Computed values

crystal; symmetry; theory; result; measured
Ba3Ti3O6(BO3)2; P-62m; r2SCAN; "average atomic basin volume of barium from Bader analysis 22.4 Å^3; average atomic basin volume of titanium from Bader analysis 6.9 Å^3; average atomic basin volume of boron from Bader analysis 1.7 Å^3; average atomic basin volume of oxygen from Bader analysis 13.7 Å^3"; -
lanthanum zinc germanide La2Zn3Ge6; Cmcm; r2SCAN; volume per atom 20 Å3/atom; volume 20.20 Å³/atom (293 K, diffraction)
Pt2ZnGa3 intermetallic; Pmc2_1; r2SCAN; "imaginary dielectric function ε_2 (interband only) at 0.5 eV 37; imaginary dielectric function ε_2 (interband only) at 0.75 eV 29; imaginary dielectric function ε_2 (interband only) at 1 eV 33; imaginary dielectric function ε_2 (interband only) at 1.25 eV 23; imaginary dielectric function ε_2 (interband only) at 1.5 eV 22; imaginary dielectric function ε_2 (interband only) at 2 eV 20"; -
Rb2NaTlP2; Ibam; HSE06; "calculated E_g (direct) 1.37 eV; calculated SOC-corrected band gap 1.29 eV; calculated direct gap E_g,dir with spin-orbit coupling included 1.36 eV"; -